Computed values

[PBEsol] monoclinic CsRbSnBr3I3 in C2, No. 5: density = 4.557 g/cm³, mean distance to the nearest neighbour = 2.991 Å, lattice constant a = 11.07 Å, lattice constant b = 11.29 Å, lattice constant c = 7.833 Å, β of the conventional cell = 134.5 °
[PBEsol] Ta3CP2 in R32: density = 12.05 g/cm³, mean distance to the nearest neighbour = 2.411 Å, lattice constant a = 5.588 Å, lattice constant c = 9.433 Å, mean distance from P to its 6 nearest neighbours = 2.470 Å, mean distance from C to its 6 nearest neighbours = 2.388 Å
[PBE] orthorhombic BaPbTi2O6 in Amm2, No. 38: density = 6.707 g/cm³, mean distance to the nearest neighbour = 2.025 Å, mean distance from Pb to its 12 nearest neighbours = 2.876 Å
[PBE] monoclinic Mg2CdCu3O6 in Cm, No. 8: density = 4.912 g/cm³, mean distance to the nearest neighbour = 1.990 Å, lattice constant a = 11.76 Å, lattice constant b = 3.397 Å, lattice constant c = 7.930 Å, β of the conventional cell = 107.3 °
[r2SCAN] orthorhombic CdAl2S2O2 in Imma, No. 74: density = 4.362 g/cm³, mean distance to the nearest neighbour = 2.139 Å, lattice constant a = 6.441 Å, lattice constant b = 6.811 Å, lattice constant c = 9.112 Å, mean distance from O to its 4 nearest neighbours = 2.094 Å
[PBEsol] Ta3Mn3Sn2 in P-6m2: density = 12.12 g/cm³, mean distance to the nearest neighbour = 2.691 Å, lattice constant a = 5.724 Å, lattice constant c = 4.565 Å, mean distance from Ta to its 12 nearest neighbours = 2.824 Å
[PBE] Co2RhAl3 in P-3m1: density = 6.790 g/cm³, mean distance to the nearest neighbour = 2.481 Å, lattice constant a = 4.107 Å, lattice constant c = 5.052 Å, mean distance from Co to its 8 nearest neighbours = 2.511 Å, mean distance from Rh to its 8 nearest neighbours = 2.534 Å
[PBE] tetragonal In2PN in P-4m2, No. 115: density = 5.471 g/cm³, mean distance to the nearest neighbour = 2.326 Å, mean distance from P to its 4 nearest neighbours = 2.517 Å, mean distance from N to its 4 nearest neighbours = 2.263 Å
[r2SCAN] orthorhombic Sn4Ge2HfSiO16 in Fmmm, No. 69: density = 6.870 g/cm³, mean distance to the nearest neighbour = 1.928 Å, lattice constant a = 6.153 Å, lattice constant b = 12.91 Å, lattice constant c = 13.17 Å, mean distance from Si to its 6 nearest neighbours = 1.848 Å
[PBEsol] D019 Ti3Ga in P63/mmc, No. 194: density = 5.619 g/cm³, mean distance to the nearest neighbour = 2.767 Å, lattice constant a = 5.630 Å, lattice constant c = 4.594 Å, mean distance from Ga to its 12 nearest neighbours = 2.805 Å; vs measured: a = 5.742, c = 4.635 Å (diffraction)
[r2SCAN] orthorhombic SnMoO5 in Pmc21, No. 26: density = 4.382 g/cm³, mean distance to the nearest neighbour = 1.834 Å, lattice constant a = 3.406 Å, lattice constant c = 5.455 Å, mean distance from Mo to its 4 nearest neighbours = 1.792 Å
[PBEsol] rhombohedral In2S3 in R-3c, No. 167: density = 4.926 g/cm³, mean distance to the nearest neighbour = 2.558 Å, lattice constant a = 6.574 Å, lattice constant c = 17.61 Å, mean distance from In to its 6 nearest neighbours = 2.626 Å; vs measured: a = 6.561, c = 17.57 Å (diffraction); In2S3 (I41/amd): density = 4.63 g/cm³
[PBE] cubic Mo3WO12 in Im-3m, No. 229: density = 4.946 g/cm³, mean distance to the nearest neighbour = 1.908 Å, lattice constant a = 7.638 Å, mean distance from W to its 6 nearest neighbours = 1.912 Å, mean distance from Mo to its 6 nearest neighbours = 1.909 Å
[r²SCAN+rVV10] Mg5CdPb6O12 in I4mm: density = 6.574 g/cm³, mean distance to the nearest neighbour = 2.136 Å, lattice constant a = 5.664 Å, lattice constant c = 26.29 Å, mean distance from Cd to its 4 nearest neighbours = 2.154 Å, mean distance from Mg to its 4 nearest neighbours = 2.004 Å
[PBEsol] monoclinic Ga2Al4P3Sb3 in Pm, No. 6: density = 4.005 g/cm³, mean distance to the nearest neighbour = 2.454 Å, lattice constant a = 7.086 Å, lattice constant b = 4.097 Å, lattice constant c = 10.08 Å, β of the conventional cell = 90.04 °
[PBE] triclinic NaLi7B4O10 in P1, No. 1: density = 2.122 g/cm³, mean distance to the nearest neighbour = 1.599 Å, lattice constant a = 5.737 Å, lattice constant b = 6.265 Å, lattice constant c = 6.653 Å, mean distance from Na to its 4 nearest neighbours = 2.334 Å